Simulation summary

r2SCAN meta-GGA predicts that Ag₂HgGeS₂Se₂ [Fmm2, orthorhombic] has a cell volume per atom of 24.8 Å³ per atom. HSE06+D3(BJ) predicts that TiF [R3̄m, rhombohedral] (under an applied pressure of 3 GPa) has a cell volume per atom of 12.0 Å³ per atom. r2SCAN+rVV10 predicts that BaSrSn₂N₄ [I4̄, tetragonal] (uniaxial [110] strain of -0.5%) has a cell volume per atom of 17.5 Å³ per atom. HSE06 hybrid DFT predicts that CN [Pnnm, orthorhombic] (uniaxial [010] strain of +0.5%) has a cell volume per atom of 6.1 Å³ per atom. r2SCAN+rVV10 predicts that Ni₂Ag₃ [R3̄m, rhombohedral] has a cell volume per atom of 14.4 Å³ per atom. r2SCAN meta-GGA predicts that CaAl₄ [I4/mmm, tetragonal] has a cell volume per atom of 21.0 Å³ per atom. DFT (PBEsol) predicts that wurtz-stannite Ag₂CdSiS₄ (ε_biax = -1.2% in the (010) plane) has a cell volume per atom of 21.3 Å³ per atom. In experiments on LaAlO3 (R-3c), the volume is 10.85 Å³/atom (diffraction). r2SCAN+D3(BJ) gives rhombohedral LaAlO₃ a cell volume per atom of 10.8 Å³ per atom.